[vdW-DF2] epsilon-gallium telluride, nanosheet, N = 2 layers: theoretical lowest direct bandgap = 1.218 eV [lab value: GaTe (P63/mmc): smallest direct gap 1.45 eV (film, optical transmission)]
[LDA] Mn1 Zn1 (Pm-3m): density of states within about 0.2 eV of the Fermi energy = 0.597 states/eV per atom, average electron speed at the Fermi level = 2.601 10⁵ m/s, spin polarization near the Fermi level = -62.23 %, largest atomic spin magnetic moment = 2.663 μB [lab value: Mn0.50Zn0.50 (alloy, β1, CsCl type, Pm-3m): ordered moment 3.4 μB (for Mn, canted, total Mn moment, neutron diffraction)]
[MACE-MPA-0 (machine-learned potential)] ordered FeSe0.5Te0.5 (100) (Pmmn), slab thickness = 7.8 Å (remark: doubtful): E_surf = 0.12 J/m2
[LDA] ordered WS1.5Se0.5 (P2/m), nanosheet, 1 monolayer: theoretical E_gap = 1.81 eV